{"compound": "HfNiGe", "space_group": "P63mc", "method": "DFT (r2SCAN)", "cell volume per atom [A^3/atom]": 15}
{"compound": "Cu2VSeS3", "space_group": "Cm", "method": "MS0", "remark": "doubtful: it includes the strain energy of another functional's geometry", "mixing enthalpy with respect to P-42m Cu2VS4 and P-42m Cu2VSe4 [meV atom⁻¹]": -1.762}
{"compound": "tetragonal strontium titanate", "system": "substitutional Br impurity at the O site (6-fold site), site fraction 1/24", "method": "BLYP+U", "computed largest energy gap near the Fermi level [eV]": 2.196, "computed energy separation between the highest filled and lowest empty states [eV]": 0.000, "measured": "SrTiO3 (perovskite, I4/mcm): band gap 3.25 eV (single crystal, 8 K, time-gated photoluminescence)"}
{"compound": "Co4AgAl5", "space_group": "P4/mmm", "system": "substitutional In impurity at the Ag site, site fraction 1/4", "method": "DFT-PBEsol", "a [Å]": 2.807, "c-axis length [Å]": 15.75, "average distance from the impurity site to the 12 nearest atoms [Å]": 2.904, "per-atom volume change ΔV/V_0 [%]": 1.796}